Simulation summary

At the PET-OMat-S (machine-learned potential) level, SnGeSi<sub>4</sub>N<sub>8</sub> [Pm, no. 6] shows a V/N of 11.9 A^3/atom.
At the GGA-PBE level, Mg<sub>8</sub>S<sub>7</sub>Se [P3m1, no. 156] (uniaxial strain ε = -0.5% along [1-100]) shows a V/N of 23.5 A^3/atom.
Experimentally, Ta (Im-3m) has a volume of 18.06 Å³/atom (diffraction). At the SevenNet-l3i5 (machine-learned potential) level, Ta [Im-3m, no. 229] shows a V/N of 18.3 A^3/atom.
According to GGA-PBE, Bi<sub>2</sub>CuNi<sub>3</sub> [P-6m2, no. 187] has a calculated density of 11.03 g/cm3, a mean nearest-neighbour (NN) spacing of 2.668 Å, a cell length a of 4.541 Å, a unit-cell parameter c of 5.543 Å and a ⟨d⟩ from the Bi site to its 11 NNs of 2.836 Å.
At the GGA-PBEsol level, Ni<sub>2</sub>PdPtGe<sub>4</sub> [Pm, no. 6] (uniaxial strain ε = -1.2% along [010]) shows a V/N of 14.6 A^3/atom.
According to r²SCAN, CaCu2O4 [I41/a] (-4.5% biaxial strain in the (001) plane, other dimensions held) has an electron band mass of 2.33 m_0.
At the mBJ level, YIn2N3 [C2/c] (remark: doubtful) shows an orientationally averaged effective hole mass (harmonic average) of 0.640 m_0.
According to LDA, SnSi3O8 [C2/m] has an orientationally averaged effective hole mass (harmonic average) of 1.299 m_0.
Experiment gives Se (gray (metallic), hexagonal, P3121) a density of 4.81 g/cm³ (293 K). According to GGA-PBEsol, Se [Pm-3m, no. 221] has a cell length a of 2.786 Å, a calculated density of 6.066 g/cm3, a mean nearest-neighbour (NN) spacing of 2.786 Å, a shortest bond length from Se to its first coordination sphere of 2.786 Å and a maximum first-shell bond length around selenium of 2.786 Å.
At the GGA-PBEsol level, Ga<sub>4</sub>N<sub>3</sub>Sb [Amm2, no. 38] (remark: doubtful) shows a DOS within ~0.2 eV of E<sub>F</sub> of 0.160 states/eV per atom.
According to GGA-PBE, Ru<sub>2</sub>PbSrO<sub>6</sub> [Pmma, no. 51] (Pmma ordering, 33% unlike pairs) has a V/N of 12.5 A^3/atom.
At the GGA-PBEsol level, rhombohedral LaAlO3 [R-3c] (at 2 GPa) shows a relative enthalpy ΔH vs. the Imma polymorph of 0.040 meV/atom.